DFT results

r2SCAN run on L12 Cu3Ag finished: shear modulus of elasticity = 47 GPa, E = 128 GPa
r2SCAN run on hexagonal Sc3MgB8 (space group P6/mmm, No. 191) finished: incompressibility = 185 GPa
r²SCAN, intrinsic part, bands filled at 300 K run on rhombohedral MgBi2 (space group R-3m, No. 166) finished: r2SCAN SHC = 136 ħ/e S/cm, collinear spin Hall conductivity from r2SCAN with spins parallel to the spin current = 288 ħ/e S/cm
r2SCAN run on cubic CsVN2 (space group Fd-3m, No. 227) finished: incompressibility = 116 GPa
r2SCAN run on monoclinic SmAcBe2O5 (space group Cc, No. 9), (11-2) surface finished: E_surf = 1.11 J m⁻²
r2SCAN run on orthorhombic TiW (space group Cmmm, No. 65), (110) surface finished: E_surf = 2.79 J m⁻²
r²SCAN+rVV10 run on rhombohedral Sn2AsTe (space group R-3m, No. 166) finished: net spin moment = 0.00 μ_B/atom
r2SCAN run on orthorhombic Li3NiIr5Zn (space group Amm2, No. 38) finished: mean atomic volume = 13.1 Å3/atom
PBEsol with the gap of HSE06, with independent particles run on rhombohedral YBiCl6 (space group R3, No. 146), gap: HSE06, wavelength: 193, period: 100, width: 30, height: 150 finished: index of refraction of the film at 193 nm = 2.23, k_film(193 nm) = 1.17
r²SCAN+rVV10 run on cubic KWO3 (space group Pm-3m, No. 221) finished: mean atomic volume = 12.0 Å3/atom
Boltzmann equation in r²SCAN run on MnGeO4 (space group Cmmm), temperature: 300 finished: average relative linewidth ⟨Γ/ω⟩ at 300 K from the r2SCAN phonon Boltzmann equation = 0.78 %, proportion of κL due to wave-like phonon tunnelling at 300 K (Boltzmann equation, r2SCAN) = 0.59 %
HSE06+D3 run on tetragonal AuBTe2 (space group I-42d, No. 122) finished: enthalpy of formation = 0.20 eV per atom
Boltzmann transport with scattering in proportion to the density of states (r²SCAN's bands fitted to HSE06's, with spin-orbit coupling) run on cubic Cs4AuCl3 (space group Im-3m, No. 229), temperature: 600, bands: hse06, doping: 21 finished: Seebeck coefficient at 600 K and an electron concentration of 10²¹ cm⁻³ with a scattering rate proportional to the density of states = -89 μV K⁻¹, Seebeck coefficient α with DOS-proportional scattering at a p-type doping level of 10²¹ cm⁻³ and 600 K = -8 μV K⁻¹
HSE06 run on tetragonal In2TeSe4 (space group I4/m, No. 87) finished: calculated minimum vertical gap between the valence and conduction bands = 2.21 eV
r²SCAN+rVV10 run on rhombohedral InGaTe2 (space group R3m, No. 160), temperature: 300 finished: c-axis κ_lat at 300 K from first-principles Boltzmann transport (r²SCAN) = 1.29 W/(m·K)
r2SCAN run on tetragonal Nb2ReO3 (space group P4/mmm, No. 123), (100) surface finished: E_surf = 1.26 J m⁻²
HSE06+D3 run on tetragonal CuZnAuSiTe4 (space group I-4, No. 82) finished: mean atomic volume = 26.7 Å3/atom
the Bethe-Salpeter equation for an X-ray absorption spectrum (on r²SCAN's bands) run on monoclinic Zn(N3)2 (space group P21/c, No. 14) (remark: at one of N's 6 sites) finished: BSE-calculated cross-section σ at the first peak of the nitrogen K-edge NEXAFS spectrum = 3.57 Mb
r2SCAN run on cubic spinel Zn2GeO4 finished: density = 6.15 g/cc, E_hull (compound itself excluded from the hull) = 44 meV/atom, cohesive energy = 4.31 eV per atom [lab value: Zn2GeO4 (hexagonal, R-3): density = 4.82 g/cm³]
r2SCAN run on Ta2NbVIr4Ge4 (space group I-42m) finished: shear modulus of elasticity = 82 GPa, E = 219 GPa
Boltzmann equation in r²SCAN run on orthorhombic Rb4CuCdSnSb (space group Pmma, No. 51), temperature: 300 finished: lattice thermal conductivity (κxx + κyy + κzz)/3 at 300 K in r2SCAN = 0.38 W/(m·K), smallest principal value of the lattice thermal conductivity tensor at 300 K from the Boltzmann transport equation with r²SCAN = 0.31 W/(m·K), ratio of largest to smallest principal lattice thermal conductivity at 300 K from the phonon Boltzmann equation at the r²SCAN level = 1.36, average relative linewidth ⟨Γ/ω⟩ at 300 K from the r2SCAN phonon Boltzmann equation = 7.54 %, proportion of κL due to wave-like phonon tunnelling at 300 K (Boltzmann equation, r2SCAN) = 31.84 %
G₀W₀@r²SCAN, with spin-orbit coupling where it matters, at 300 K run on SiC (space group Cmc21), start: r²SCAN, carriers: holes finished: DOS mass of holes mdh from G0W0 quasiparticle bands = 1.64 m₀
r²SCAN+rVV10 run on tetragonal BeSnP2 (space group I-42d, No. 122) finished: density = 4.00 g/cc, E_hull (compound itself excluded from the hull) = 0 meV/atom, cohesive energy = 3.91 eV per atom
HSE06, with r²SCAN's spin-orbit correction run on Si11As4 (space group F-43m), wavelength: 850, thickness: 600, diameter: 5, bias: 1.2, gap: HSE06, bands: hse06 finished: calculated bandgap of the photodiode absorber = 1.03 eV
r²SCAN+rVV10 run on chalcopyrite-type CuPN2, (112) surface (remark: may be polar) finished: E_surf = 1.89 J m⁻²
r2SCAN run on GaNb4N3 (space group P63/mmc) finished: incompressibility = 247 GPa
HSE06 run on rhombohedral ZnAl10O16 (space group R3m, No. 160) finished: HSE06 BTE lattice thermal conductivity κL in the best-conducting direction at 300 K = 21.64 W/(m·K)
DD-r²SCANH with spin-orbit coupling run on gamma-GaSe (space group R3m) finished: calculated Eg = 2.18 eV [lab value: band gap = 2.0 eV]
r2SCAN run on orthorhombic Nb2BC (space group Cmcm, No. 63), spin-orbit: if heavy finished: 300 K resistivity of 8-nm-wide square nanowires from r2SCAN, corrected for spin-orbit interaction where applicable = 37.7 μΩ cm
PBEsol run on tetragonal MnPd8 (space group I4/mmm, No. 139) finished: intrinsic (phonon-limited) resistivity along the easy transport direction at 300 K = 8.92 μΩ cm, average current spin polarisation with electron–phonon scattering alone = 41 %, magnitude of the mean phonon-limited current spin polarization = 41 %, maximum spin polarization of the phonon-limited current over all directions = 42 %
r²SCAN+rVV10 run on rhombohedral Po2Te3 (space group R-3m, No. 166) finished: shear modulus of elasticity = 6 GPa, E = 18 GPa
r²SCANh run on Fe4O5 (space group Cmcm) finished: density = 5.74 g/cc